We ran HSE06, corrected for spin-orbit coupling on orthorhombic CsTmZnTe$_{3}$ in Cmcm (remark: 4f levels left out) and found that its computed smallest direct gap is 1.91 eV.

We ran DD-r2SCANH with spin-orbit coupling on BGO (BGO) (structure from r2SCAN relaxation) and found that its computed smallest direct gap is 5.49 eV. As measured, it has a band gap of 4.1 eV (eulytite, 298 K, approximate).

When orthorhombic gadolinium manganite is calculated with HSE06+D3, the computed smallest direct gap is 2.03 eV.

When monoclinic Ba$_{6}$BiB$_{3}$S$_{12}$ in P2$_{1}$/c (structure relaxed with r2SCAN+rVV10) is calculated with r2SCANh, the computed smallest direct gap is 3.48 eV.

We ran DFT-HSE06 on tetragonal BaMn$_{2}$Sb$_{2}$ in I4/mmm and found that its computed smallest direct gap is 1.12 eV. In the lab, it shows a band gap of 0.41 eV (tetragonal ThCr2Si2-type, four-probe electrical resistivity).

When c-boron arsenide (structure from r2SCAN relaxation) is calculated with DFT-HSE06, the computed smallest direct gap is 4.11 eV. In experiments on it, the smallest direct gap is 4.12 eV (298 K, ellipsometry).

When orthorhombic cesium tetrachloromercurate in Pnma is calculated with r2SCANh, the computed smallest direct gap is 4.22 eV.

We ran r2SCAN0 on defect chalcopyrite mercury thiogallate and found that its computed smallest direct gap is 3.63 eV. As measured, HgGa2S4 (I-4) has a smallest direct gap of 2.84 eV (thiogallate, 300 K, optical).